First-principles data

| formula | symmetry | system | functional | remark | result | experiment |
|---|---|---|---|---|---|---|
| NiCu intermetallic | Pm3̄m, cubic | - | OFR2 | - | N(E) within ~0.2 eV of EF 1.635 states/eV per atom; average Fermi velocity 1.855 10⁵ m/s; DOS spin polarization near EF -40.85 %; largest single-site spin moment (m_max) 0.159 μB | - |
| HgHfO₃ (mercury hafnium oxide) | R3̄c, rhombohedral | - | SevenNet-l3i5 (machine-learned potential) | - | cell volume per atom 13.3 Å³ per atom | - |
| AgMnO₂ (silver manganese oxide) | C2/m, monoclinic | - | GGA-PBEsol | not the ground state | minimum optical phonon frequency ω_min at the Γ point (imaginary modes negative) 80.95 cm-1 | - |
| Sr₆SnS₈ (strontium tin sulfide) | Fm3̄m, cubic | - | TM | - | electron effective mass 0.36 m_e | - |
| Sc2MgSe4 | R3m | - | r2SCAN meta-GGA | - | calculated energy band gap 0.84 eV | Sc2MgSe4 (Fd-3m): optical gap 2.3 eV (a weak edge, below a stronger one near 2.8 eV, at 295 K, from a Tauc plot of absorption, on a powder) |
| MgHg₆Se₅Te₂ | R3m, rhombohedral | (0001) plane strained biaxially by -0.8% | PET-OMAD-S+D3(BJ) (machine-learned potential) | without LO-TO splitting | highest phonon wavenumber at q = 0 (without LO–TO splitting) 315 cm-1 | - |
| In₂Ga₂BAs₅ | I4̄m2, tetragonal | ε_[110] = +1.5%, uniaxial | GGA-PBEsol | without LO-TO splitting | highest phonon wavenumber at q = 0 (without LO–TO splitting) 510 cm-1 | - |
| Mg₂CdZn₂Se₅ (magnesium cadmium zinc selenide) | R3m, rhombohedral | - | HSE06 hybrid DFT | - | calculated energy band gap 2.19 eV | - |
| Nb4VN5 | Amm2 | - | r2SCAN meta-GGA | - | cell volume per atom 10.4 Å³ per atom | - |
| Zn₅NiO₆ (zinc nickel oxide) | C2/m, monoclinic | under +4.5% shear between [100] and [010] | r²SCAN+rVV10 | - | largest single-site spin moment (m_max) 1.656 μB; elastic strain energy 4.974 meV atom⁻¹; shear component of the stress tensor 3.719 GPa | - |
| Pb₂SO | Pmc2₁, orthorhombic | - | r²SCAN+rVV10 | - | cell volume per atom 24.0 Å³ per atom | - |
| CsPbIrH₆ (cesium lead iridium hydride) | P3m1, trigonal | - | r2SCAN meta-GGA | - | theoretical density 6.335 g/cm³; average nearest-neighbor distance 1.898 Å; lattice constant a 5.155 Å; c-axis length 6.131 Å; mean distance between the cesium site and the 9 closest atoms 3.031 Å | - |
| YAlF₆ (yttrium aluminum fluoride) | Fm3̄m, cubic | (001) plane strained biaxially by -3% | HSE06 hybrid DFT | - | cell volume per atom 14.9 Å³ per atom | - |
| Au₂Cu intermetallic | I4/mmm, tetragonal | - | GGA-PBEsol | - | resistivity ρ at 300 K 3.2 micro-ohm cm | - |
| Hf₃ScN (hafnium scandium nitride) | Cmcm, orthorhombic | - | r2SCAN meta-GGA | - | formation energy per atom -0.77 eV atom⁻¹ | - |
| K2MgCdBi2 | P-4m2 | - | r2SCAN meta-GGA | - | theoretical density 5.204 g/cm³; average nearest-neighbor distance 3.228 Å; lattice constant a 4.895 Å; c-axis length 8.430 Å; mean distance between the bismuth site and the 4 closest atoms 3.022 Å | - |
| Au₄ZrS₄ (gold zirconium sulfide) | I4̄2m, tetragonal | - | HSE12s | - | calculated energy band gap 0.83 eV | - |
| TiNb₃S₈ (titanium niobium sulfide) | R3m, rhombohedral | - | PBEsol+SOC | - | magnetization M 0.08 Bohr magnetons per atom | - |
| PtAl₃ intermetallic | P6₃/mmc, hexagonal | - | HSE06 hybrid DFT | - | N(E) within ~0.2 eV of EF 0.376 states/eV per atom | - |
| VW2Mo5 | I4/mmm | - | HSE06 hybrid DFT | - | N(E) within ~0.2 eV of EF 0.433 states/eV per atom; GH 130.7 GPa; E_VRH 340.5 GPa; elastic stiffness constant C11 457.2 GPa; elastic stiffness constant C12 232.9 GPa; elastic stiffness constant C13 172.2 GPa | - |
| Mg₃PbSe₄ (magnesium lead selenide) | Pmmm, orthorhombic | - | HSE06 hybrid DFT | - | minimum optical phonon frequency ω_min at the Γ point (imaginary modes negative) 38.05 cm-1 | - |
| Li₂AlRhO₄ (lithium aluminum rhodium oxide) | P2/m, monoclinic | - | RPA@r²SCAN | - | formation energy per atom -2.22 eV atom⁻¹ | - |
| K₂TlTaSe₄ (potassium thallium tantalum selenide) | I4̄2m, tetragonal | (001) plane strained biaxially by -1.2% | DFT-LDA | - | calculated energy band gap 1.95 eV | - |
| Ca2ZnO3 | Immm | - | rigid-ion Morse (force field) | without LO-TO splitting | highest phonon wavenumber at q = 0 (without LO–TO splitting) 556 cm-1 | - |
| AgSeF₆ | Fm3̄m, cubic | - | GGA-PBEsol | - | compression modulus 52 GPa | - |
| Sc2TiPtN | P4/mmm | - | GGA-PBEsol | - | cell volume per atom 15.1 Å³ per atom | - |
| CuIrNi₂Al₄ intermetallic | Pmm2, orthorhombic | - | GGA-PBEsol | - | resistivity ρ at 300 K 12.9 micro-ohm cm | - |
| Ba₂MnO₂Cl₂ | I4/mmm, tetragonal | lattice parameters set to Sr₂MnO₂Cl₂ values | HSE06 hybrid DFT | doubtful | calculated energy band gap 0.74 eV | - |
| Ni₃CuSi₂ (nickel copper silicide) | P6/mmm, hexagonal | - | r2SCAN meta-GGA | - | cell volume per atom 12.7 Å³ per atom | - |
| In₃As₂P | I4̄m2, tetragonal | - | DFT-LDA | - | GH 29.67 GPa; E_VRH 77.00 GPa; elastic stiffness constant C11 109.3 GPa; elastic stiffness constant C12 30.66 GPa; elastic stiffness constant C13 50.38 GPa; elastic stiffness constant C33 88.80 GPa | - |
| PtPd₂Zn intermetallic | Pmmm, orthorhombic | lattice parameters set to PtPd₂Al values | GGA-PBEsol | - | N(E) within ~0.4 eV of EF 0.834 states/eV per atom | - |
| Ti₄AuC₂Sb | P6̄m2, hexagonal | - | PET-OMat-S (machine-learned potential) | - | cell volume per atom 14.6 Å³ per atom | - |